Computed values

1. Cu4AsTe3 (Cmm2): DFT (PBEsol) volume per atom 20.5 Å³ per atom
2. tetragonal MnKO₂ (No. 122): DFT (r2SCAN) volume per atom 14.5 Å³ per atom
3. tetragonal PbNbTi₂ (No. 131): DFT (r2SCAN) volume per atom 18.9 Å³ per atom
4. tetragonal OsNa₄O₅ (No. 87): DFT (r2SCAN) volume per atom 11.9 Å³ per atom
5. ScZr2CS2 (R-3m): DFT (r2SCAN) volume per atom 16.2 Å³ per atom
6. tetragonal Pt₄Zr₃Sb₄ (No. 121): r2SCAN+rVV10 volume per atom 23.0 Å³ per atom
7. zircon-type cerium(IV) orthosilicate: DFT (PBE) volume per atom 13.0 Å³ per atom; vs experiment: volume 12.49 Å³/atom (diffraction)
8. orthorhombic CdClF (No. 74): DFT (r2SCAN) volume per atom 21.4 Å³ per atom
9. rhombohedral Tl₃RbBr₂Cl₂ (No. 166): r2SCAN+rVV10 volume per atom 29.8 Å³ per atom
10. rhombohedral IrLu₃O₆ (No. 148): DFT (r2SCAN) volume per atom 13.1 Å³ per atom
11. LuHf2B6 (P6/mmm): DFT (r2SCAN) volume per atom 10.2 Å³ per atom
12. Zr3Cd (I4/mmm): DFT (PBEsol) volume per atom 21.3 Å³ per atom
13. Be2CrF6 (P21/c): r2SCAN+U+rVV10 volume per atom 12.3 Å³ per atom
14. Cs3Sb2Cl9 (R3m): r2SCAN+rVV10 volume per atom 31.4 Å³ per atom; vs experiment: Cs3Sb2Cl9 (P321): volume 33.68 Å³/atom (diffraction)
15. cubic perovskite calcium zirconium trioxide: vdW-DF-cx volume per atom 13.8 Å³ per atom; vs experiment: volume 12.99 Å³/atom (diffraction)
16. orthorhombic CuGe₂O₆H (No. 31): r2SCAN+rVV10 volume per atom 8.6 Å³ per atom